Task: estimate the DFT (r2SCAN) result for InAl2N3 [Imm2] (+1.2% biaxial strain in the (001) plane) (remark: without LO-TO splitting).
Answer: ω_max(Γ) 721 cm-1

Q: What does hybrid DFT (HSE06) give for hexagonal Hf2S (dihafnium sulfide) [P63/mmc] ((10-10)-plane biaxial strain: +2.4%, cell clamped out of plane) (remark: without LO-TO splitting)?
A: The ω_max(Γ) is 293 cm-1.

Q: What does SevenNet-l3i5 (machine-learned potential) give for Ru5PdSi4 [P4/mmm] (remark: without LO-TO splitting)?
A: The ω_max(Γ) is 369 cm-1.

Task: estimate the hybrid DFT (HSE06) result for hexagonal TiN (titanium(III) nitride) [P-62m] (at the lattice parameters of TiO) (remark: without LO-TO splitting).
Answer: ω_max(Γ) 795 cm-1

Task: estimate the PET-MAD-S 1.6 (machine-learned potential) result for Ga3AlN3As [Pm] (remark: without LO-TO splitting).
Answer: ω_max(Γ) 650 cm-1

Task: estimate the r2SCAN+D3(BJ) result for Mg2AuGaSe4 [I-42m] (remark: without LO-TO splitting).
Answer: ω_max(Γ) 292 cm-1

Task: estimate the PET-OMat-S (machine-learned potential) result for HfZr3Cu2 [P4mm] (remark: without LO-TO splitting).
Answer: ω_max(Γ) 203 cm-1

Q: What does DFT (PBEsol) give for Sr2CuO2Br [R-3m] (remark: without LO-TO splitting)?
A: The ω_max(Γ) is 645 cm-1.

Task: estimate the PET-OMat-S (machine-learned potential) result for Al6P2AsSb3 [P3m1] (remark: without LO-TO splitting).
Answer: ω_max(Γ) 426 cm-1

Q: What does PET-OMat-S (machine-learned potential) give for NaO3 [P21] (-0.5% uniaxial strain along [001]) (remark: without LO-TO splitting)?
A: The ω_max(Γ) is 1053 cm-1.

Q: What does PET-OMAD-S (machine-learned potential) give for cubic TiIrRhCu [F-43m] (remark: without LO-TO splitting)?
A: The ω_max(Γ) is 221 cm-1.

Q: What does DFT (PBEsol) give for rhombohedral MgCrCl6 [R-3] (remark: without LO-TO splitting)?
A: The ω_max(Γ) is 321 cm-1.

Task: estimate the DFT (r2SCAN) result for tetragonal Ba3Lu2O6 [I4/mmm] (remark: without LO-TO splitting).
Answer: ω_max(Γ) 579 cm-1

Task: estimate the PET-OMAD-S+D3(BJ) (machine-learned potential) result for chalcopyrite cadmium tin diarsenide (uniaxial strain ε = +3% along [110]) (remark: without LO-TO splitting).
Answer: ω_max(Γ) 230 cm-1

Task: estimate the DFT (PBEsol) result for monoclinic InGa2AlN2As2 [Pm] (under 6 GPa) (remark: without LO-TO splitting).
Answer: ω_max(Γ) 625 cm-1

Task: estimate the DFT (r2SCAN) result for hexagonal NbSe (niobium monoselenide) [P63/mmc] (remark: without LO-TO splitting).
Answer: ω_max(Γ) 233 cm-1

Task: estimate the DFT (r2SCAN) result for triclinic RbLi2InBr5Cl [P1] (under 1 GPa) (remark: without LO-TO splitting).
Answer: ω_max(Γ) 296 cm-1

Task: estimate the DFT (r2SCAN) result for Ti4Ta4CrMo [P-1] (-3.6% biaxial strain in the (001) plane) (remark: without LO-TO splitting).
Answer: ω_max(Γ) 264 cm-1

Task: estimate the PET-OMat-S (machine-learned potential) result for rhombohedral ZrNb3C3 [R3m] (under 1.5 GPa) (remark: without LO-TO splitting).
Answer: ω_max(Γ) 639 cm-1

Q: What does DFT (r2SCAN) give for rhombohedral KBiTe2 [R-3m] (remark: without LO-TO splitting)?
A: The ω_max(Γ) is 130 cm-1.

Q: What does PBEsol+D3 give for trigonal RbLiTeBr6 [P312] (remark: doubtful: it relaxed to a cell whose proportions differ from the given one's by over 8%; without LO-TO splitting)?
A: The ω_max(Γ) is 297 cm-1.

Q: What does MACE-MPA-0 (machine-learned potential) give for monoclinic Zr2CoNi [P21/m] ((001)-plane biaxial strain: -1%) (remark: without LO-TO splitting)?
A: The ω_max(Γ) is 197 cm-1.

Q: What does DFT (PBEsol) give for manganese aluminium boride MAB phase [Cmmm] (uniaxial strain ε = -2% along [100]) (remark: without LO-TO splitting)?
A: The ω_max(Γ) is 943 cm-1.

Q: What does hybrid DFT (HSE06) give for W2CoNi [Pmm2] (remark: without LO-TO splitting)?
A: The ω_max(Γ) is 268 cm-1.

Task: estimate the DFT (PBEsol) result for γ-titanium monoaluminide ([001]–[110] shear strain: +2.4%) (remark: without LO-TO splitting).
Answer: ω_max(Γ) 316 cm-1

Q: What does CHGNet 0.3.0 (machine-learned potential) give for Ga3AlN4 [I-42m] (-3% uniaxial strain along [001]) (remark: without LO-TO splitting)?
A: The ω_max(Γ) is 597 cm-1.

Q: What does r2SCAN+D3(BJ) give for triclinic PdSe2Br6 [P-1] (under 4 GPa) (remark: without LO-TO splitting)?
A: The ω_max(Γ) is 289 cm-1.

Task: estimate the hybrid DFT (HSE06) result for MAX-phase V2GaC (uniaxial [11-20] strain of +3.6%, laterally clamped) (remark: without LO-TO splitting).
Answer: ω_max(Γ) 709 cm-1

Task: estimate the MACE-MPA-0 (machine-learned potential) result for monoclinic ScAlO3 (scandium orthoaluminate) [P21/m] (remark: without LO-TO splitting).
Answer: ω_max(Γ) 743 cm-1

Task: estimate the DFT (PBEsol) result for tetragonal ordered AlP0.8As0.2 [I-4m2] (remark: without LO-TO splitting).
Answer: ω_max(Γ) 466 cm-1

Q: What does non-SCC DFTB (tight binding) give for beta-cristobalite silicon(IV) oxide [I-42d] ([110]–[001] shear strain: +1.5%) (remark: without LO-TO splitting)?
A: The ω_max(Γ) is 1173 cm-1.
Experimentally, unstrained SiO2 (rutile (stishovite), P42/mnm) has a highest zone-centre phonon of 967 cm⁻¹ (Raman scattering).

Q: What does DFT (PBEsol) give for tetragonal ordered Mg0.75Zn0.25S [P4/mmm] (remark: without LO-TO splitting)?
A: The ω_max(Γ) is 319 cm-1.